DFT results

CaNbP in P4/nmm; PBEsol; cell volume per atom: 19.6 Å^3/atom
modified-fluorite ruthenia; PBEsol; cell volume per atom: 9.3 Å^3/atom; vs experiment: RuO2 (P42/mnm): volume 10.45 Å³/atom (diffraction)
Sn₃PO₄F₃ in R3; WC; cell volume per atom: 16.3 Å^3/atom; vs experiment: volume 17.34 Å³/atom (diffraction)
Hf4ZnSnN2 in P-6m2; SevenNet-l3i5 (machine-learned potential); cell volume per atom: 16.0 Å^3/atom
SbN9 in R-3, at 8 GPa; r²SCAN+D3(BJ); cell volume per atom: 11.6 Å^3/atom
argyrodite Li₆PO₅Cl; r²SCAN+D4; cell volume per atom: 10.5 Å^3/atom
TiRu₂RhAl₂ in Cmmm; r2SCAN; cell volume per atom: 13.6 Å^3/atom
calcite-type gallium orthoborate in R3̄c, under uniaxial strain of -0.8% in the [0001] direction; PET-MAD-S 1.6 (machine-learned potential); cell volume per atom: 8.5 Å^3/atom; vs experiment: unstrained GaBO3 (R-3c): volume 8.53 Å³/atom (100 K, diffraction)
thallium bismuth disulfide in R3̄m; PBEsol; cell volume per atom: 26.1 Å^3/atom; vs experiment: volume 26.59 Å³/atom (295 K, diffraction)
CuAu-ordered InCuS₂ in P4̄m2; optB88-vdW; cell volume per atom: 22.1 Å^3/atom; vs experiment: InCuS2 (I-42d): volume 21.20 Å³/atom (diffraction)
Ni₄Au in R3̄m, under 2 GPa pressure; r2SCAN; cell volume per atom: 12.1 Å^3/atom
ferroelectric LiNbO3 in R3c, at 12 GPa; PET-OMat-S (machine-learned potential); cell volume per atom: 10.1 Å^3/atom; vs experiment: LiNbO3 (R3c) at ambient pressure: volume 10.62 Å³/atom (300 K, diffraction)
SnGe₆Pb in R3m; LDA; cell volume per atom: 25.9 Å^3/atom
La3LuAg4O4 in I4mm; HSE06; cell volume per atom: 20.7 Å^3/atom
lutetium orthoaluminate in R3c; r²SCAN+D3(BJ)-ATM; cell volume per atom: 9.9 Å^3/atom
KBa₂AgBr₆ in R3; r2SCAN; cell volume per atom: 38.4 Å^3/atom
MgRh₅ in R32; PBEsol; cell volume per atom: 13.8 Å^3/atom
KNaYScTe₄ in P2/m; rev-vdW-DF2; cell volume per atom: 32.4 Å^3/atom
YGe₂NbO₈ in I4̄m2; PET-OMat-S (machine-learned potential); cell volume per atom: 12.3 Å^3/atom
AuMgBi in P3m1; PET-OMat-S (machine-learned potential); cell volume per atom: 24.5 Å^3/atom
InGaN2 in P-4m2, at 10 GPa; PBEsol+D3(BJ); cell volume per atom: 12.6 Å^3/atom
Ti₂TaMo₃ in Cmmm; HSE06; cell volume per atom: 15.9 Å^3/atom
MgB₂GeN₄ in I4̄2m, under uniaxial strain of +2.4% in the [100] direction; r2SCAN; cell volume per atom: 8.5 Å^3/atom
Hf₂Si₃C₄Ge in R3m, under 6 GPa pressure; r2SCAN; cell volume per atom: 13.9 Å^3/atom
SrCaBiSbO6 in R3; PBEsol; cell volume per atom: 14.4 Å^3/atom
MgZr₃ in I4/mmm; LDA; cell volume per atom: 21.1 Å^3/atom
ZrPtSTeSe₂ in Cm; r²SCAN+D3(BJ); cell volume per atom: 23.5 Å^3/atom
HgGa₄P₄Te in R3m; PET-MAD-S 1.6 (machine-learned potential); cell volume per atom: 22.6 Å^3/atom
In₂Ga₂P₃Bi in Cmm2; r2SCAN; cell volume per atom: 25.6 Å^3/atom
K₂HgTe in Fm3̄m; rMS-RPBEl; cell volume per atom: 39.9 Å^3/atom
ZrMo2O8 in C2/c, -2.4% uniaxial strain along [010]; r2SCAN; cell volume per atom: 12.9 Å^3/atom; vs experiment: unstrained ZrMo2O8 (C2/c): volume 13.00 Å³/atom (diffraction)
YMn₂Ge₂ in I4/mmm; HISS; cell volume per atom: 19.1 Å^3/atom